Computed values

compound; space group; system; experiment; functional; remark; result
hafnium disulfide (HfS₂); No. 12; -; HfS2 (P-3m1): band gap = 1.96 eV (indirect); LDA (VWN); -; calculated band gap Eg 0.8 eV
FrKCl2; R-3m; -; -; r²SCAN+D3(BJ); doubtful; hole eff. mass (directional harmonic avg.) 1.561 m_e
Ni1 Rh1 Sc1 Zn1; No. 216; -; -; r2SCAN; -; "N(E) within ~0.2 eV of EF 0.515 states/eV per atom; average vF 3.447 10⁵ m/s"
In4NAs3; R3m; -2.4% biaxial strain in the (0001) plane, other dimensions held; -; PET-OMat-S (machine-learned potential); without LO-TO splitting; highest phonon wavenumber at q = 0 (without LO–TO splitting) 477 1/cm
ordered CaIn₁.₅Ga₀.₅Te₄; No. 6; +2.4% equibiaxial strain in (010); -; HSE06; -; "lattice parameter a 6.900 Å; unit-cell parameter b 11.45 Å; unit cell dimension c 6.981 Å; mass density 5.114 g/cm3; average nearest-neighbour interatomic distance 2.834 Å; d_min(Ca–first shell) 3.346 Å"
Cu4 Sc1 Y3; No. 123; -; -; HSE06; -; N(E) within ~0.2 eV of EF 0.491 states/eV per atom
cubic perovskite BaMoO₃; No. 221; +1.2% equibiaxial strain in (001); -; PBEsol; without LO-TO splitting; highest phonon wavenumber at q = 0 (without LO–TO splitting) 583 1/cm
MgMoN2; P63/mmc; +0.8% biaxial strain in the (11-20) plane; -; HSE06; -; calculated band gap Eg 1.3 eV
ordered PbGe₀.₂₅Sn₀.₇₅; No. 35; -; -; mBEEF; -; N(E) within ~0.2 eV of EF 0.186 states/eV per atom
F6 Pt1 Rb1; No. 148; in the unit cell of KPtF₆; -; r2SCAN; -; calculated band gap Eg 0.0 eV
Ag1 Cd2 Sc1; No. 225; -; -; TM; -; cell volume per atom 19 A^3/atom
Al1 V5; No. 65; -; -; PBEsol; -; bulk modulus B0 178 GPa
rutile vanadium dioxide; -; -; a = 4.517, c = 2.872 Å (diffraction), density = 4.65 g/cm³ (C4 (rutile type)); r2SCAN; -; "lattice parameter a 4.540 Å; unit cell dimension c 2.830 Å; mass density 4.721 g/cm3; average nearest-neighbour interatomic distance 1.910 Å; d_min(V–first shell) 1.910 Å; longest center-to-vertex distance in the V coordination polyhedron 1.928 Å"
In2Ga2N3Sb; R3m; at 16 GPa; -; r2SCAN; doubtful: the cell may not be fully relaxed; N(E) within ~0.2 eV of EF 0.250 states/eV per atom
Mg6 S1 Se2 Te3; No. 6; -; -; HSE06; -; calculated lowest direct band-gap energy E_dir 2.848 eV
Al1 Ca1 Ga1 Te4; No. 40; -; -; HSE06; -; calculated band gap Eg 1.5 eV
Ga1 Y2; No. 139; -; -; LDA; -; formation energy -0.4 eV per atom
Al1 Ba2 Te4; No. 11; -; -; PET-OMat-S (machine-learned potential); -; "Voigt–Reuss–Hill shear modulus 12.54 GPa; E_VRH 32.03 GPa; ν_VRH 0.278; longitudinal acoustic velocity (polycrystalline average) 2.833 km/s; polycrystalline transverse sound velocity 1.572 km/s; Debye characteristic temperature from elastic data 155.1 K"
Ba1 C2 Fe2; No. 139; +3% biaxial strain parallel to (001), zero out-of-plane strain; -; SOGGA; without LO-TO splitting; highest phonon wavenumber at q = 0 (without LO–TO splitting) 600 1/cm
Al3 As1 Sb2; No. 44; under an applied pressure of 6 GPa; -; LDA; -; calculated lowest direct band-gap energy E_dir 0.961 eV
WAlS4; C2/m; -; -; r2SCAN; -; mean separation ⟨d⟩ between aluminum and its 5 closest neighbors 2.343 Å
IrNiSn4; R-3m; -; -; HSE06; -; lowest optical-branch frequency at the BZ center (negative for an imaginary mode) 65.38 1/cm
Ga2 Hf1 Zn1; No. 123; in the unit cell of TiZnGa₂; -; HSE06; -; "N(E) within ~0.2 eV of EF 0.199 states/eV per atom; average vF 10.40 10⁵ m/s"
Mg1 Pb5 S1 Se5; No. 10; +3% equibiaxial strain in (001); -; PBEsol; -; "energy relative to the unstrained structure 10.58 meV atom⁻¹; mean in-plane stress σ∥ (positive = tensile) 2.062 GPa"
Ca1 O6 Te1 Zr1; No. 149; -; -; r2SCAN; -; calculated lowest direct band-gap energy E_dir 3.637 eV
Co2 Ge2 Ta1 Ti1; No. 99; in the unit cell of TiTaV₂Ge₂; -; SevenNet-0 (machine-learned potential); without LO-TO splitting; highest phonon wavenumber at q = 0 (without LO–TO splitting) 227 1/cm
Ni1 Pt7; No. 225; -1% equibiaxial strain in (001); -; MACE-MPA-0 (machine-learned potential); without LO-TO splitting; highest phonon wavenumber at q = 0 (without LO–TO splitting) 202 1/cm
ordered AlAs₀.₅Sb₀.₅; No. 115; uniaxial strain ε = -1% along [110]; -; MS2; -; calculated lowest direct band-gap energy E_dir 1.101 eV
Ga1 Gd1 Ir3 Y1; No. 160; -; -; r2SCAN; -; formation energy -0.9 eV per atom
Hf2 Sn1; No. 65; -1% equibiaxial strain in (100); -; PBEsol; -; calculated band gap Eg 0.0 eV
Ca4 H1 I1 P2; No. 166; -; -; MS-B86bl; -; calculated lowest direct band-gap energy E_dir 2.204 eV
C2 N2 Ta1 V3; No. 156; -; -; PBEsol; -; bulk modulus B0 321 GPa